DFT results

When CrIn₂SbO₈ (Cmmm) (on the lattice of MoIn2SbO8) is calculated with HSE06, the net moment is 0.08 μB/atom.
We ran r2SCAN on CoPdNi₄ (P3m1) (+1.2% uniaxial strain along [11-20]) and found that its net moment is 0.86 μB/atom.
When Ti5Ag3 (P-4m2) is calculated with WC, the net moment is 0.19 μB/atom.
We ran r2SCAN+rVV10 on Ti₄NbCo₅ (P4/mmm) and found that its net moment is 0.55 μB/atom.
We ran MS0 on InNbCu₄ (F4̄3m) and found that its net moment is 0.30 μB/atom.
When CrRh₂ (C2/m) is calculated with PBEsol, the net moment is 0.00 μB/atom.
When AuCrO₂ (Cmcm) is calculated with DD-r2SCANH, the net moment is 0.00 μB/atom.
We ran HSEsol on Co5PtNi2 (I4/mmm) and found that its net moment is 1.49 μB/atom.
We ran r2SCAN on Heusler ScCo₂Sn and found that its net moment is 0.29 μB/atom. Experiment gives it a saturation moment per atom of 0.255 μB (at 4.2 or 5 K).
We ran HSE06 on MnAuNi (I4mm) (remark: not the ground state) and found that its net moment is 1.62 μB/atom.
When MnV₂ (I4₁/amd) is calculated with WC, the net moment is 0.52 μB/atom.
When Sc₃Co₂Ni (P4/mmm) is calculated with r2SCAN+rVV10, the net moment is 0.14 μB/atom.
We ran HISS on Sr₂K₂NiO₂S₂ (I4/mmm) (on the lattice of Sr2K2NiO2Se2) and found that its net moment is 0.22 μB/atom.
We ran WC on L12 CoPt₃ and found that its net moment is 0.70 μB/atom. Measurements on it find a saturation moment per atom of 0.7 μB.
When NaFeSe₃ (R3̄) is calculated with PBEsol, the net moment is 0.00 μB/atom.
When Ir₂CoNi (C2/m) is calculated with LDA+SOC, the net moment is 0.51 μB/atom.
When MnGa2S4 (P-3m1) is calculated with LDA (remark: not the ground state), the net moment is 0.69 μB/atom.
When TaVIr₂O₈ (Immm) (+0.5% biaxial strain in the (001) plane) is calculated with AM05, the net moment is 0.08 μB/atom.
When Co₂Ni₄Pt₃ (C2/m) is calculated with SOGGA11, the net moment is 0.81 μB/atom.
When FeCo₂NiN (P4/mmm) (on the lattice of FeCo2PdN) is calculated with r2SCAN+rVV10, the net moment is 1.38 μB/atom.
When Co₂NiZnN (P4/mmm) is calculated with LDA, the net moment is 0.25 μB/atom.
When PbFCl-type gadolinium oxychloride is calculated with r2SCAN, the net moment is 2.33 μB/atom.
We ran PBEsol on SrFeGe (P4/nmm) (remark: not the ground state) and found that its net moment is 0.47 μB/atom.
We ran PBEsol+SOC on NiCoO₂ (R3̄m) (on the lattice of PtCoO2) and found that its net moment is 0.16 μB/atom.
We ran PBEsol on RhNiP (F4̄3m) (on the lattice of CuNiP) and found that its net moment is 0.00 μB/atom.
We ran AM05 on Mn₄Fe₂GeSi (P4̄m2) (at 4 GPa) (remark: doubtful) and found that its net moment is 0.51 μB/atom.
We ran r2SCAN on B20 manganese monosilicide (P2₁3) and found that its net moment is 1.01 μB/atom. Measurements on it find a saturation moment per atom of 0.2 μB (magnetization measurement).
When TiFe₂In (Fm3̄m) is calculated with r2SCAN (remark: doubtful), the net moment is 0.97 μB/atom.
When SrMnSn (P4/nmm) is calculated with rVV10, the net moment is 0.00 μB/atom.
When VCr₂S₆ (P3̄1m) is calculated with r2SCAN+rVV10, the net moment is 0.58 μB/atom.
We ran PBEsol+SOC on PbCr₂I₆ (C2/m) and found that its net moment is 0.89 μB/atom.
When Rb2MnF5Br (I4mm) is calculated with r2SCAN, the net moment is 0.33 μB/atom.